DFT results

- intermetallic Co2NiAl3 (P4/mmm): r2SCAN (remark: without LO-TO splitting) highest Γ-point phonon frequency 403 1/cm
- aluminum arsenide AlAs (P42/mnm): LDA (remark: without LO-TO splitting) highest Γ-point phonon frequency 380 1/cm; vs experiment: AlAs (zinc blende, F-43m): highest zone-centre phonon 363 cm⁻¹ (Raman)
- BaSbO3 (R-3), in the unit cell of BaBiO3: HSE06 (remark: without LO-TO splitting) highest Γ-point phonon frequency 584 1/cm; vs experiment: unstrained BaSbO3 (breathing-distorted cubic perovskite, Fm-3m): highest zone-centre phonon 672 cm⁻¹ (powder, Raman scattering)
- intermetallic Y2ScPt6Pd3 (C2/m), (010)-plane biaxial strain: +1.5%, cell clamped out of plane: r2SCAN (remark: without LO-TO splitting) highest Γ-point phonon frequency 201 1/cm
- Ta2Nb3VC6 (P3m1): PBEsol (remark: without LO-TO splitting) highest Γ-point phonon frequency 687 1/cm
- intermetallic HfCr5Ga2 (P-4m2): HSE06 (remark: without LO-TO splitting) highest Γ-point phonon frequency 378 1/cm
- Cu3Au-type PtNi3: PET-OMat-S (machine-learned potential) (remark: without LO-TO splitting) highest Γ-point phonon frequency 255 1/cm
- gallium niobium oxide GaNbO4 (Cmcm): r2SCAN (remark: without LO-TO splitting) highest Γ-point phonon frequency 916 1/cm
- Pb2HgSTe2 (Imm2): r2SCAN (remark: without LO-TO splitting) highest Γ-point phonon frequency 157 1/cm
- PbSbNO2 (Ima2): PBEsol (remark: without LO-TO splitting) highest Γ-point phonon frequency 801 1/cm
- H2SO4 (C2/c): PET-OMAD-S+D3(BJ) (machine-learned potential) (remark: without LO-TO splitting) highest Γ-point phonon frequency 2734 1/cm
- CdGeAsSb (Cc): GAM (remark: without LO-TO splitting) highest Γ-point phonon frequency 220 1/cm
- lithium tantalum oxide Li7TaO6 (R3), under biaxial strain of +1.2% in the (0001) plane: PBEsol (remark: without LO-TO splitting) highest Γ-point phonon frequency 731 1/cm
- intermetallic KBaBi (F-43m): PET-OMat-S+D3(BJ) (machine-learned potential) (remark: without LO-TO splitting) highest Γ-point phonon frequency 110 1/cm
- lead cadmium tin sulfide Pb3CdSnS5 (R3m), ε_[0001] = +1%, uniaxial: r2SCAN (remark: without LO-TO splitting) highest Γ-point phonon frequency 246 1/cm
- intermetallic Zr2TiCu (P4/mmm): PBEsol (remark: without LO-TO splitting) highest Γ-point phonon frequency 239 1/cm
- Heusler TaCo2Ga, (001)-plane biaxial strain: -3.6%, cell clamped out of plane: HSE06 (remark: without LO-TO splitting) highest Γ-point phonon frequency 277 1/cm
- wurtzite MgTe, ε_[11-20] = -2%, uniaxial: PBEsol (remark: without LO-TO splitting) highest Γ-point phonon frequency 264 1/cm
- Sn4Si3C (P3m1): r2SCAN (remark: without LO-TO splitting) highest Γ-point phonon frequency 543 1/cm
- MgAlNS (P4/mmm): PET-OMat-S+D3(BJ) (machine-learned potential) (remark: without LO-TO splitting) highest Γ-point phonon frequency 520 1/cm
- cubic antiperovskite Sr3PbO, (110)-plane biaxial strain: +2%, cell clamped out of plane: vdW-DF2 (remark: without LO-TO splitting) highest Γ-point phonon frequency 214 1/cm
- calcium manganese rhodium phosphide CaMnRhP2 (I-4m2): HSE06 (remark: without LO-TO splitting) highest Γ-point phonon frequency 403 1/cm
- ruthenium palladium nickel germanide RuPd2NiGe2 (P-4m2): r2SCAN (remark: without LO-TO splitting) highest Γ-point phonon frequency 281 1/cm
- RbCd4P2As (P4/mmm): PET-OMat-S (machine-learned potential) (remark: without LO-TO splitting) highest Γ-point phonon frequency 235 1/cm